Computed values

Calculations on Ca substituting for Y in Mg2YPd3 (space group P4/mmm) (1 in 4) with r2SCAN meta-GGA yield an energy of substitution of 0.46 eV.
Calculations on Cd substituting for Sb (5-fold site) in Sr2Rh4BiSb3 (space group C222) (1 in 9) with HSE06 hybrid DFT yield an energy of substitution of 1.34 eV.
With DFT (PBEsol), we obtain for TiVO4 (space group I41md, tetragonal) a volume per atom of 10.0 Å³ per atom.
With DFT (PBEsol), we obtain for Co substituting for Ge in kesterite Cu2ZnGeS4 (space group I-4) (1 in 5) a net magnetic moment of the simulation cell (spin only) of 1 Bohr magnetons and a highest spin moment of any atom of 1.038 Bohr magnetons.
With HISS, we obtain for a thin film exposing the (11-20) face of Rb2K2BeAs2 (thickness: approx. 8 Å, indexing: ordered cell, substitution: Zn for outermost Be) an electron affinity χ of 2.25 eV.
With HSE06 hybrid DFT, we obtain for the (010) surface of CdTe (space group Pbca) (13.8 Å film) a mean nearest-neighbor separation of 2.795 Å, a z_max − z_min of the slab's atomic positions of 11.82 Å and a shortest interatomic distance d_min of 2.768 Å.
With DFT (PBEsol), we obtain for Te_As in luzonite Cu3AsS4 (1-in-5 replacement) an energy of substitution of 1.02 eV.
With DFT (PBEsol), we obtain for the (110) surface of Sc4GeTe4 (space group C2/m) (11.3 Å film) an IP of 4.39 eV.
With optPBE-vdW, we obtain for neutral V_Mg in CaMg4Ag2 (space group P42/mnm, tetragonal) (28-atom host supercell, chemical potentials taken from the elemental phases) (remark: doubtful: it includes the strain energy of another functional's geometry) an E_f of 1.01 eV.
With DFT (PBEsol), we obtain for Bi2Se3O10 (space group C2/c) a cell parameter a of 15.90 Å, a cell length b of 7.541 Å, a c-axis lattice parameter of 7.994 Å and an angle between the a and c axes of the conventional cell of 112.3 degrees. Experimentally, it has b = 7.438 Å (single crystal, 173 K, single-crystal X-ray diffraction, on the paper's own axes).
Calculations on BaY3Ru (space group P63/mmc, hexagonal) with PET-OMAD-S (machine-learned potential) yield a heat of formation of -0.12 eV atom⁻¹.
Calculations on NbAu4 (space group I4/mmm, tetragonal) with PET-OMat-S (machine-learned potential) yield a volume per atom of 17.9 Å³ per atom.
With EAM (force field), we obtain for the (100) Pd4Au2Cu5 surface (space group C2/m, monoclinic) (slab thickness = 12.8 Å) an E_surf of 1.70 J/m^2.
Calculations on the (11-20) ScAuGa surface (space group P63/mmc, hexagonal) (slab thickness = 6.6 Å) with DFT-LDA (remark: doubtful) yield a density of states N(E) averaged over approximately E_F ± 0.2 eV of 0.902 states/eV per atom.
With rVV10, we obtain for a neutral F vacancy (site 1 of 4) in Ge2OF4 (space group Cc) (28-atom cell) (remark: doubtful: the result may have an error that comes from the set-up or the analysis) a highest spin moment of any atom of 0.175 Bohr magnetons.
With DFT-LDA, we obtain for neutral V_Se in NaCrSe2 (space group P-3m1, trigonal) (calculated in a cell of 36 atoms) a net magnetic moment of the simulation cell (spin only) of 29 Bohr magnetons and a highest spin moment of any atom of 3.332 Bohr magnetons.
Calculations on a sheet of Pb2CdO2I2 (space group C2/m) (2 layers) with HSE06 hybrid DFT yield a calculated minimum direct band gap of 3.161 eV and a reciprocal of the direction-averaged inverse hole effective mass of 1.005 mₑ.
Calculations on Fe_Ni in delta-Al3Ni2 (1-in-18 replacement) with mBEEF yield a density of states N(E) averaged over approximately E_F ± 0.4 eV of 0.329 states/eV per atom.
Calculations on a thin film exposing the (100) face of MgPt2In (~8 Å slab cut parallel to {110} of the tetragonal parent structure, with Al occupying the outermost In sites) with MS-PBEl yield a work function of 4.28 eV.
With SG4, we obtain for a 2D sheet of ScOCl (space group Pmmn, orthorhombic) (N = 3 layers) an electron affinity χ of 3.91 eV.
Calculations on Sc4PdNi2Zn (space group R-3m) with r2SCAN meta-GGA yield a cell parameter a of 4.571 Å, a c-axis lattice parameter of 22.40 Å, a ρ of 5.765 g/cm3, a mean nearest-neighbor separation of 2.783 Å and a shortest interatomic distance d_min of 2.771 Å.
Calculations on Zr5S8 (space group R-3m) with r2SCAN meta-GGA yield a cell parameter a of 7.280 Å and a c-axis lattice parameter of 17.98 Å.
Calculations on La2YNi2B2N3 (space group I4/mmm, tetragonal) with DFT-LDA (remark: doubtful: it includes the strain energy of another functional's geometry) yield a heat of formation of -1.27 eV atom⁻¹.
Calculations on Sc2ZrN2 (space group R-3m) with r²SCAN+SOC yield a density of states N(E) averaged over approximately E_F ± 0.2 eV of 0.485 states/eV per atom.
With HSE06 hybrid DFT, we obtain for a neutral U vacancy in Li2UN2 (space group P-3m1) (30-atom cell) a density of states N(E) averaged over approximately E_F ± 0.4 eV of 0.129 states/eV per atom, a spin polarization P close to the Fermi level of 93.88 %, a net magnetic moment of the simulation cell (spin only) of 6 Bohr magnetons and a highest spin moment of any atom of 1.565 Bohr magnetons.
Calculations on Sr2Ga6Al7Si (space group Immm, orthorhombic) (dopants on nearby sites) with r2SCAN meta-GGA yield a closest separation of the Si atom pair of 2.497 Å.
Calculations on Sn3Sb6Te7Se5 (space group P1, triclinic) with r²SCAN+rVV10 yield a volume per atom of 30.5 Å³ per atom.
With PET-OMat-S (machine-learned potential), we obtain for In_Ge (site 2 of 3) in La2Pd3ZnGe4 (space group C222, orthorhombic) (1-in-12 replacement) an energy of substitution of 0.48 eV.
Calculations on the (0001) Co surface (space group P6/mmm, hexagonal) (slab thickness = 11.2 Å) with DFT (PBEsol) yield a density of states N(E) averaged over approximately E_F ± 0.2 eV of 1.091 states/eV per atom, a spin polarization P close to the Fermi level of -70.01 %, a highest spin moment of any atom of 1.716 Bohr magnetons and a μ_orb of the most magnetic element of 0.062 Bohr magnetons.
Calculations on the (11-20) ZnGa4As4S surface (space group R3m, rhombohedral) (slab thickness = 6.0 Å) with r²SCAN+D3(BJ)-ATM yield an IP of 5.35 eV.
Calculations on BeZnTeS (space group Cm, monoclinic) with HSE06 hybrid DFT (remark: doubtful) yield a reciprocal of the direction-averaged inverse hole effective mass of 0.334 mₑ.
With r2SCAN meta-GGA, we obtain for neutral H_i in CaLa2Se4 (space group P2/m, monoclinic) (28-atom host supercell, chemical potentials taken from the elemental phases) an E_f of 1.39 eV.